trigonal Na$_{2}$CdTeS (P3m1, #156); phonons at Γ and the response to a field (r2SCAN); static dielectric constant ε$_{s}$ (AMSET input) 11.1; effective polar phonon energy 24 meV
monoclinic Mg$_{2}$NiO$_{3}$ (C2/m, #12); r2SCAN+U, quasi-harmonic to first order; α$_{V}$/3 (300 K, r2SCAN+U) 10.4 10⁻⁶/K; mean linear thermal expansion coefficient from 300 to 1000 K calculated with r2SCAN+U 12.5 10⁻⁶/K; thermodynamic Grüneisen parameter at room temperature from r2SCAN with a Hubbard U correction 1.61; αK_T at room temperature from r²SCAN+U 5.45 MPa/K
cubic strontium polonide (Fm$\bar{3}$m, #225), (100) face; r2SCAN meta-GGA; specific surface energy 0.31 J/m^2
hexagonal gallium iodate (P6$_{3}$, #173); r2SCAN meta-GGA; mass density 5.15 g/cc; decomposition energy ΔE$_{d}$ (compound minus competing phases) -42 meV/atom; cohesive energy 3.10 eV/atom
rhombohedral aluminum monosulfide (R3m, #160); r2SCAN+rVV10; cell volume per atom 21.8 Å3/atom
monoclinic vanadium ditelluride (C2/m, #12); r2SCAN+rVV10; mass density 6.55 g/cc; decomposition energy ΔE$_{d}$ (compound minus competing phases) 99 meV/atom; cohesive energy 3.76 eV/atom; DOS(E$_{F}$) 0.47 per eV per atom
NbIrSi (Pnma); r2SCAN meta-GGA; cell volume per atom 14.8 Å3/atom [experiment: volume 14.76 Å³/atom (diffraction)]
trigonal Pd$_{2}$InSe$_{3}$ (P$\bar{3}$m1, #164); r2SCAN meta-GGA; ħω_p (r²SCAN) 3.03 eV; electrical resistivity of a square nanowire 8 nm wide at room temperature (r2SCAN) 82.5 μΩ cm; ρ$_{ph}$(77 K) from Ziman's formula with r2SCAN 12.07 μΩ cm; electron transport lifetime τ$_{tr}$ at room temperature (Drude model, r2SCAN) 8.6 fs; temperature coefficient of the phonon-limited resistivity at room temperature in r2SCAN 0.349 % per K; ρ$_{max}$/ρ$_{min}$ over crystal directions in r2SCAN 1.46
trigonal Ag$_{2}$InGaO$_{4}$ (P$\bar{3}$m1, #164), (10$\bar{1}$0) face; r2SCAN meta-GGA; specific surface energy 0.67 J/m^2
rhombohedral Ge$_{4}$Te$_{3}$Se (R3m, #160), (10$\bar{1}$1) face; r2SCAN meta-GGA; specific surface energy 0.21 J/m^2
orthorhombic antimony trioxide (Pccn, #56); HSE06+D3; calculated band gap E$_{g}$ 2.72 eV [experiment: band gap 3.32 eV (powder, UV-Vis diffuse reflectance)]
trigonal SnH$_{6}$S$_{2}$Cl$_{6}$ (P321, #150), (10$\bar{1}$1) face; r2SCAN+rVV10 (remark: perhaps lowered by a distortion); specific surface energy 0.16 J/m^2
Fe13Si2 (P-1); r2SCAN+DMFT at 600 K with a fixed double counting; resistivity change with the assumed scattering rate scaled by 0.1 5 %; paramagnetic PF (DMFT, 600 K) 0.3 μW/(cm K²); electronic contribution to the thermal conductivity at 600 K (DMFT) 13.3 W/(m K)
Pb3TiO5 (Pmm2); at 0 K, r2SCAN+rVV10; largest linear electro-optic coefficient at constant strain 5.06 pm/V; highest clamped EO figure of merit n³r 75.2 pm/V; clamped (n³r/ε)_max with ε along the field 4.34 pm/V
monoclinic Cu$_{2}$ZnSiSe$_{2}$S$_{2}$ (C2, #5); r2SCAN+rVV10; mass density 4.79 g/cc; decomposition energy ΔE$_{d}$ (compound minus competing phases) 10 meV/atom; cohesive energy 3.86 eV/atom
NaCl-type yttrium arsenide; r2SCAN meta-GGA; bulk modulus B$_{0}$ 82 GPa
coesite (SiO2) (C2/c); BSE on r2SCAN; O K-edge XLD 1.42 Mb; BSE core-exciton binding energy of the first O K-edge peak 0.0 eV
tetragonal Ag$_{2}$MgGeS$_{4}$ (I$\bar{4}$, #82); strained cells' stresses (r2SCAN); longitudinal modulus used as AMSET input 82 GPa
orthorhombic Zr$_{3}$Ni$_{4}$Si$_{4}$ (Immm, #71); r2SCAN meta-GGA; mass density 6.62 g/cc; decomposition energy ΔE$_{d}$ (compound minus competing phases) -19 meV/atom; cohesive energy 5.85 eV/atom; DOS(E$_{F}$) 0.20 per eV per atom
monoclinic ZrCo$_{3}$Si$_{2}$ (C2/m, #12); r2SCAN+rVV10; bulk modulus B$_{0}$ 186 GPa
monoclinic calcium orthovanadate (C2/m, #12); r2SCAN+rVV10; magnetization M 0.00 μ_B/atom
monoclinic LiBa$_{2}$Fe$_{2}$N$_{3}$ (C2/c, #15); r2SCAN, at 300 K with vibrations; phonon-corrected volume V at room temperature from the r2SCAN meta-GGA 17.42 Å3/atom
monoclinic Ag$_{5}$Al$_{3}$ (C2/m, #12), (201) face; r2SCAN meta-GGA; specific surface energy 0.87 J/m^2
tetragonal diplatinum silicide (I4/mmm, #139), wavelength: 633, thickness: 10; r2SCAN, for the best-conducting or the mean polarisation (remark: above a zero of ε1 at 3.58 eV that is too damped to count); first plasmon energy E$_{p}$ (best-conducting or mean polarisation) 22.34 eV